Simulation summary

zinc-blende InAs (F-43m) (+3% biaxial strain in the (110) plane) was studied in r2SCAN+D4, where its energy relative to the unstrained structure equals 17.33 meV atom⁻¹ and its half-trace of the in-plane stress tensor (compression negative) equals 3.227 GPa.

ZrSi2O6 (#21) (ε_biax = -3% in the (100) plane) was studied in PBEsol, where its longest Si–X distance (X = first-shell neighbor) equals 1.618 Å and its ε_zz (z normal to the (100) plane) equals 2.943 %.

Within PBE, NaSbSeTe (R3m) is found to have a calculated energy band gap of 0.8 eV.

Within r2SCAN+rVV10, Cr2OTeI2 (#25) is found to have a cell parameter a of 3.503 Å, a unit cell dimension b of 5.222 Å, a cell length c of 8.400 Å, a D_calc of 5.418 g/cm^3 and a nearest-neighbor distance averaged over all atoms of 2.480 Å.

Within PET-OMat-S (machine-learned potential), Ag2ClBr (#166) (ε_biax = -3% in the (0001) plane) is found to have an energy relative to the unstrained structure of 5.487 meV atom⁻¹ and a half-trace of the in-plane stress tensor (compression negative) of -1.238 GPa.

Within PBE, the Ta-Nb-W-Mo compound TaNb3W4Mo4 (#8) (-3% uniaxial strain parallel to [100]) is found to have a mean atomic volume of 16 A^3/atom.

GeSiO4 (#4) (biaxially strained by +1.5% in the (001) plane, cell otherwise fixed) was studied in PBEsol, where its hole conductivity effective mass (directional harmonic mean) equals 2.742 mₑ, its energy relative to the unstrained structure equals 0.596 meV atom⁻¹ and its half-trace of the in-plane stress tensor (compression negative) equals 0.700 GPa.

Within r2SCAN+D3(BJ), the Nd-Au-Pb compound NdAuPb (#164) is found to have a D(E) averaged from about 0.2 eV below to about 0.2 eV above E_F of 1.341 states/eV per atom, a degree of spin polarisation around E_F of 75.17 % and a largest single-site spin moment (m_max) of 3.274 μ_B.

the magnesium zinc telluride MgZn5Te6 (#8) was studied in PBE, where its hole conductivity effective mass (directional harmonic mean) equals 0.245 mₑ.

Within PET-OMAD-S (machine-learned potential), IrSb3 (Im-3) is found to have a mean atomic volume of 25 A^3/atom. In the lab, IrSb3 (Im-3) shows a volume of 24.73 Å³/atom (diffraction).

Within RPBE, the Zr-Co compound ZrCo2 (#227) is found to have a calculated energy band gap of 0.0 eV.

Mo2SeTe3 (#187) (ε_biax = -2% in the (0001) plane) was studied in rev-vdW-DF2, where its mean atomic volume equals 23 A^3/atom.

Within PBE, the Pt-Ni-Al compound PtNi3Al4 (#123) (ε_biax = -1% in the (100) plane) is found to have a calculated energy band gap of 0.0 eV.

Within PET-OMat-S (machine-learned potential), GeSi3C3Sn (#156) (at a pressure of 6 GPa) is found to have a mean atomic volume of 13 A^3/atom.

Sr2HfTiO6 (P4/mmm) (P4/mmm order with 67% unlike pairs) was studied in PET-OMat-S (machine-learned potential), where its ΔE vs. Fm-3m order equals 8.290 meV atom⁻¹.

Within PBEsol, the Fe-Ir-In compound Fe3Ir4In (#47) is found to have a D_calc of 15.52 g/cm^3, a nearest-neighbor distance averaged over all atoms of 2.576 Å, a cell parameter a of 3.048 Å, a unit cell dimension b of 4.299 Å, a cell length c of 8.584 Å and a d_avg (Ir site to first-shell neighbours) of 2.773 Å.

Within WC, AgAlS2 (P3m1) is found to have a ΔE_f of -0.7 eV/atom.

Fe (#139) (ε_biax = -1% in the (100) plane) was studied in PBE, where its D(E) averaged from about 0.4 eV below to about 0.4 eV above E_F equals 1.280 states/eV per atom, its largest single-site spin moment (m_max) equals 1.512 μ_B, its energy relative to the unstrained structure equals 3.737 meV atom⁻¹ and its half-trace of the in-plane stress tensor (compression negative) equals -5.114 GPa. In experiments on unstrained Fe (γ, Fm-3m), the ordered moment is 0.7 μB (for Fe, neutron diffraction).

Within PET-OMAD-S (machine-learned potential), Re3As2S3 (P-62m) is found to have an isotropic shear modulus μ (Hill approximation) of 64.48 GPa, a polycrystalline Young's modulus (Hill) of 172.2 GPa, a C11 of 326.6 GPa, a C12 of 187.8 GPa, a C13 of 96.24 GPa and a C33 of 220.2 GPa.

GeSi3O8 (#5) (at a pressure of 16 GPa) was studied in HSE06@PBE, where its calculated E_g (direct) equals 6.728 eV.

AlTaO4 (Cmmm) was studied in PBEsol, where its relative energy vs. the Pbcn polymorph equals 50.50 meV atom⁻¹.

Within PBE+D3(BJ), MoWSe2Te2 (#156) ([1-100] axis strained by -2.4%, remaining dimensions unchanged) is found to have a lowest q = 0 optical phonon frequency ν_opt (minus sign if imaginary) of 30.27 cm-1.

Within r2SCAN, Te6O11Br2 (#63) ([001], [010] shear strain component = +4.5%) is found to have a hole conductivity effective mass (directional harmonic mean) of 1.188 mₑ, an energy relative to the unstrained structure of 2.575 meV atom⁻¹ and a shearing stress (τ) of 1.069 GPa.

Within MACE-MPA-0 (machine-learned potential), the Mo-Ag compound MoAg (#166) is found to have a compression modulus of 149 GPa.